Computed values

Compound, Symmetry, System, Theory, Result, experiment
Al2Ga, C2/c, -, DFT-PBE, density of electronic states g(E) within roughly 0.2 eV on either side of the Fermi level 0.379 states/eV per atom, -
Ti7Hf2, Amm2, +1% uniaxial strain along [100], AM05, cell volume per atom 17.7 Å3/atom, -
CoRh, P-6m2, +1.2% biaxial strain in the (10-10) plane, DFT-PBE, density of electronic states g(E) within roughly 0.2 eV on either side of the Fermi level 1.054 states/eV per atom; avg. Fermi velocity vF 3.708 10⁵ m/s; spin polarization P close to the Fermi level -23.03 %; largest local spin magnetic moment μ_spin 1.988 μ_B, -
NbZr3O8, Pmmm, -, DFT-r2SCAN, cell volume per atom 10.8 Å3/atom, -
VPtSi, F-43m, on the lattice of VCoSi, DFT-PBEsol, magnetic moment 0.22 μ_B/atom, -
Mg2ScSbO2, I4/mmm, at 4 GPa, DFT-PBEsol, lattice parameter along the a axis 3.981 angstrom; c 10.83 angstrom; density ρ 4.788 g/cm^3; mean NN distance 2.206 angstrom; mean bond length between the Sb site and its 4 nearest neighbours 2.815 angstrom, -
cristobalite-type BAsO4, I-4, +2% uniaxial strain along [110], DFT-PBE, energy relative to the unstrained structure 0.824 meV per atom; stress along the uniaxial loading direction (positive for tension) 1.419 GPa, -
CrN, I4/mmm, -, DFT-r2SCAN, cell volume per atom 9.0 Å3/atom, CrN (Fm-3m): volume = 8.92 Å³/atom (diffraction)
Ge5Si, Imm2, -3% uniaxial strain along [100], RPBE, energy relative to the unstrained structure 8.188 meV per atom; stress along the uniaxial loading direction (positive for tension) -3.654 GPa, -
MgSnO2, Imma, -, PBE+D3(BJ), cell volume per atom 16.4 Å3/atom, -
SiO2, I4_1/amd, -, WC, cell volume per atom 8.7 Å3/atom, SiO2 (P3221): volume = 12.56 Å³/atom (diffraction)
V7Cr2Ni6, P2/m, -, DFT-PBE, cell volume per atom 12.0 Å3/atom, -